Computed values

Br2 Fe2 O5 Sr3 in I4/mmm by r2SCAN+rVV10 (remark: not the ground state) => electronic DOS in a window of about ±0.4 eV centered on the Fermi energy 0.158 states/eV per atom, spin polarization around the Fermi energy -49.27 %, largest on-site spin moment 3.649 μB [observed: ordered moment 4.08 μB (for Fe, 4 K, neutron powder diffraction)]
nickel gallium oxide in R3m, uniaxial strain ∥ [0001]: +2.25%, transverse dimensions constant by DFT (PBE) => ⟨d_NN⟩ 1.975 Å, minimum first-shell coordination distance d_min of Ni 1.973 Å, maximum distance from Ni to its first-shell neighbors 2.116 Å
hafnium(III) nitride in P63/mmc by DFT (PBEsol) => mean atomic volume 11.8 Å³ per atom [observed: HfN (Fm-3m): volume 11.53 Å³/atom (diffraction)]
VSn2S4Se2 in P3m1 by DFT (PBEsol) => theoretical energy gap 0.00 eV
In1 N4 Sc2 Y1 in P4mm, -0.75% (001) biaxial strain by PET-MAD-S 1.6 (machine-learned potential) => min. optical phonon freq. at Γ (imag. as negative) 114.7 cm^-1
ordered AlP0.5As0.5 in P-4m2, +1.5% shear, axes [001] and [110] by hybrid DFT (HSE06) => theoretical energy gap 2.21 eV
Ge2 O6 Sn1 in C2, P1-type order, 33% pairs of dissimilar atoms by DFT (PBE) => formation energy from the elements -1.50 eV atom⁻¹
WRuIr2O8 in Pmmm, -3% biaxial strain in the (001) plane by DFT (PBE) => maximum distance from Ru to its first-shell neighbors 2.004 Å, strain along the (001) plane normal 1.679 %